Computed values

SnPb4HgSe6 (C2, monoclinic)
functional: PBEsol
V/N: 27 Å³/atom

trilithium antimonide (Immm, orthorhombic)
functional: MACE-MPA-0 (machine-learned potential)
V/N: 18 Å³/atom
lab value: Li3Sb (Fm-3m): volume 17.75 Å³/atom (diffraction)

AgCu2In4 (Fmm2, orthorhombic)
functional: PBEsol
V/N: 19 Å³/atom

MgNb2C (Cm, monoclinic)
functional: r²SCAN
V/N: 16 Å³/atom